formula  space group  functional  remark  result  experiment
CuRu2O6  P321  r2SCAN  the magnetic order is undecided  largest atomic moment 0.98 μB; magnetisation 0.14 T; size of the spin polarisation at Fermi level 48 %  -
Ti₃NbO₈  P2/m  r2SCAN  the magnetic order is undecided  largest atomic moment 0.11 μB; magnetisation 0.05 T; size of the spin polarisation at Fermi level 64 %; lead of parallel spins over the best other order 2 meV per magnetic atom  -
Ca₈La₈Mn₇Fe₈GeO₄₈  P1  r2SCAN+U  -  largest atomic moment 3.93 μB; magnetisation 0.79 T; lead of parallel spins over the best other order 6 meV per magnetic atom  -
CeAuSb₂  P4/nmm  r2SCAN+rVV10  the magnetic order is undecided  largest atomic moment 0.83 μB; magnetisation 0.09 T; size of the spin polarisation at Fermi level 76 %; lead of parallel spins over the best other order 2 meV per magnetic atom  ordered moment 1.8 μB (for Ce, give or take 0.2, the amplitude of a sinusoidal spin-density wave, at 2 K, by neutron diffraction, on a single crystal), saturation moment per atom 0.41 μB (single crystal, in a saturating field, along c, saturation magnetization near 7 T along the easy c axis)
Sr₁₆Ni₁₅OsO₄₈  Cm  r2SCAN+U  -  largest atomic moment 1.57 μB; magnetisation 0.00 T; lead of parallel spins over the best other order -41 meV per magnetic atom  -
Co₅Ni₇  P4/mmm  r2SCAN  -  largest atomic moment 2.02 μB; magnetisation 1.32 T; size of the spin polarisation at Fermi level 68 %; lead of parallel spins over the best other order 50 meV per magnetic atom  -
hexagonal Mn5Si3  P63/mcm  r2SCAN  -  largest atomic moment 3.25 μB; magnetisation 1.62 T; size of the spin polarisation at Fermi level 8 %; lead of parallel spins over the best other order 88 meV per magnetic atom  ordered moment 2.3 μB (for Mn, the largest of the sites' moments)
RbUCl₆  R3̄  r2SCAN+rVV10  the magnetic order is undecided  largest atomic moment 1.09 μB; magnetisation 0.05 T; lead of parallel spins over the best other order 0.0 meV per magnetic atom  -